Calculated properties

LiGaSe2 in #115 was studied in HSE06 hybrid DFT, where its computed least direct gap equals 2.38 eV. In experiments on LiGaSe2 (Pna21), the band gap is 3.66 eV (at 80 K, from the optical absorption edge, on a single crystal).
Within r2SCAN+rVV10, the (100) facet of GdHg11PSe4S7 in #7 is found to have a surface energy of 0.33 J/m2.
Ca3ZnO in Pm-3m was studied in r2SCAN meta-GGA, where its formation energy equals -1.33 eV/atom.
Ti3Tl2B4 in #164 was studied in r2SCAN meta-GGA, where its net magnetic moment equals 0.00 μB/atom.